HSE06 hybrid DFT predicts that Al5N2PAs2 (#160) (ordered R3m structure with 10% unlike-atom pairs) has a calculated band gap of 0.00 eV.
mTASK gives Ba5Hf4S13 (#139) a calculated band gap of 1.59 eV.
DFT-LDA predicts that barium nickelate (BaNiO3) (#186) ((10-10)-plane biaxial strain: +2%, cell clamped out of plane) has a calculated band gap of 0.95 eV.
LDA (VWN) predicts that ordered Nb3Al0.5In0.5 (#200) has a calculated band gap of 0.00 eV.
GGA-PBEsol gives Ba2Sc2O5 (#123) (under an applied pressure of 3 GPa) a calculated band gap of 1.49 eV.
HSEsol+SOC gives NbMo5 (#65) a calculated band gap of 0.00 eV.
r2SCAN0 gives cubic perovskite strontium metasilicate ((001)-plane biaxial strain: -1.5%, cell clamped out of plane) a calculated band gap of 6.79 eV.
HISS gives Ga4Al4Se7S (#156) (biaxial ε∥ = +4.5%, (0001) plane) a calculated band gap of 1.27 eV.
r2SCAN+D3(BJ) predicts that C7H6FN3O4S2 (#1) ((001)-plane biaxial strain: +2.4%, cell clamped out of plane) has a calculated band gap of 3.77 eV.
DFT-LDA gives Au3In2 (#166) a calculated band gap of 0.00 eV.
HSE06 hybrid DFT gives KIBr (#8) a calculated band gap of 1.81 eV.
GGA-PBEsol gives Ga2AlB2N5 (#160) a calculated band gap of 2.71 eV.
HSE06 hybrid DFT predicts that CsPbInCl6 (P312) (-1.5% biaxial strain in the (0001) plane) has a calculated band gap of 4.58 eV.
HSE06 hybrid DFT predicts that Ba5As2OTe (#123) has a calculated band gap of 1.13 eV.
WC gives TiHfIn (P4/nmm) (on the lattice of ScHfIn) a calculated band gap of 0.00 eV.
PBEsol+DMFT gives CoIr3Ge2 (#187) a calculated band gap of 0.00 eV.
HSE06 hybrid DFT predicts that ZnSbP (#160) has a calculated band gap of 0.00 eV.
HSE06 hybrid DFT predicts that FeRuGa (#11) has a calculated band gap of 0.00 eV.
GW (G₀W₀@r2SCAN) predicts that germanium dioxide (GeO2) (#14) (lattice parameters set to TiO2 values) has a calculated band gap of 3.41 eV. When unstrained GeO2 (rutile, P42/mnm) is measured, the band gap is 4.68 eV (10 K, optical absorption).
HSE06 hybrid DFT predicts that CsAg2AuS2 (#15) has a calculated band gap of 2.76 eV.
rVV10 gives C12H8AgN5O3 (#5) (under an applied pressure of 4 GPa) a calculated band gap of 1.41 eV.
BLYP predicts that Ba2Nb5O9 (P4/mmm) has a calculated band gap of 0.00 eV.
WC gives YRh2P2 (#129) (uniaxial strain ∥ [001]: +2%) a calculated band gap of 0.00 eV.
r2SCAN meta-GGA gives Fe4NiGa2 (#166) (biaxial ε∥ = +0.75%, (0001) plane) a calculated band gap of 0.00 eV.
HSE06 hybrid DFT predicts that Fe14AlSn (#65) (biaxial ε∥ = +1%, (010) plane) has a calculated band gap of 0.00 eV.
HSE06 hybrid DFT gives Pd2Se3 (R-3m) (at 2 GPa) a calculated band gap of 0.00 eV.
TASK gives BaGe7P12 (#148) a calculated band gap of 1.61 eV. In experiments on it, the band gap is 1.6 eV (powder, diffuse reflectance).
evGW@r2SCAN gives Pb2AlTaO6 (#123) a calculated band gap of 3.24 eV.
RS-DDH gives Ca2AuO2Cl (#166) (biaxial ε∥ = -2%, (0001) plane) a calculated band gap of 4.62 eV.
r2SCAN meta-GGA gives TaWIrPt5 (#38) (lattice parameters set to TaWIrCo5 values) a calculated band gap of 0.00 eV.
GGA-PBEsol predicts that Ba2PbSi2O7 (#139) (under an applied pressure of 10 GPa) has a calculated band gap of 2.63 eV.
r2SCAN+D4 gives C14H4S12 (P21) a calculated band gap of 1.44 eV.